First-principles data

CsCl-type CoAl, under biaxial strain of -0.5% in the (110) plane
functional: PBE
mean atomic volume: 11.5 Å3/atom

PbBi5 [P-62m], at 6 GPa
functional: PBEsol
mean atomic volume: 27.6 Å3/atom

MoSeS [P-3m1, no. 164]
functional: GFN1-xTB (tight binding)
remark: doubtful: it relaxed to a cell whose proportions differ from the given one's by over 8%
mean atomic volume: 19.0 Å3/atom

HfTi3CN [Amm2, no. 38], uniaxial strain ∥ [100]: -2%
functional: PBEsol
mean atomic volume: 13.1 Å3/atom

TaMn2Al [Fm-3m, no. 225]
functional: SevenNet-l3i5 (machine-learned potential)
mean atomic volume: 13.4 Å3/atom

SnGeSi2O8 [Pm, no. 6], under biaxial strain of -1.5% in the (001) plane
functional: r2SCAN+D3(BJ)-ATM
mean atomic volume: 9.0 Å3/atom

Hg4SSe3 [Pm]
functional: SevenNet-0 (machine-learned potential)
mean atomic volume: 29.9 Å3/atom

SnSi11 [Cm, no. 8]
functional: GFN1-xTB (tight binding)
mean atomic volume: 22.6 Å3/atom

Fe2CoPt [R3m]
functional: PBE
mean atomic volume: 12.9 Å3/atom

breithauptite (NiSb) [P63/mmc], -1% biaxial strain in the (0001) plane
functional: r2SCAN
mean atomic volume: 16.9 Å3/atom
experiment: unstrained NiSb (P63/mmc): volume = 17.28 Å³/atom (diffraction)

Ta2MoVC4 [R-3m], +0.5% biaxial strain in the (0001) plane
functional: PBEsol
mean atomic volume: 10.3 Å3/atom

Zr2N2O [P1], -3% uniaxial strain along [001]
functional: PBE
mean atomic volume: 12.8 Å3/atom

RbCaScN2 [P-4m2, no. 115]
functional: r2SCAN
mean atomic volume: 23.7 Å3/atom

MgAl [R-3m, no. 166], uniaxial strain ∥ [1-100]: +1%
functional: EAM (force field)
mean atomic volume: 19.3 Å3/atom

HfSnS4 [P-4m2, no. 115]
functional: PBEsol
mean atomic volume: 20.8 Å3/atom

Hf4W2SiGeO16 [P-4m2, no. 115]
functional: PBEsol
mean atomic volume: 11.9 Å3/atom

rock-salt HfN
functional: PBEsol
mean atomic volume: 11.4 Å3/atom
experiment: volume = 11.53 Å³/atom (diffraction)

ZrTi4N5 [Immm, no. 71]
functional: AM05
mean atomic volume: 9.9 Å3/atom

Ga4Sb3P [P-43m, no. 215]
functional: PBEsol
mean atomic volume: 26.1 Å3/atom

BaCd4La [F-43m, no. 216], uniaxial strain ∥ [001]: -0.75%
functional: PBEsol
mean atomic volume: 26.6 Å3/atom

MoVS4 [P-6m2, no. 187]
functional: PBE+D3(BJ)
mean atomic volume: 16.9 Å3/atom

MgCu2-type ZrW2, under biaxial strain of +2.25% in the (001) plane
functional: PBE
mean atomic volume: 19.0 Å3/atom
experiment: unstrained ZrW2 (Fd-3m): volume = 18.51 Å³/atom (diffraction)

GeSi7 [P-43m, no. 215]
functional: PBE
mean atomic volume: 20.8 Å3/atom

GeGa2Te4 [R3m, no. 160]
functional: LDA
mean atomic volume: 25.8 Å3/atom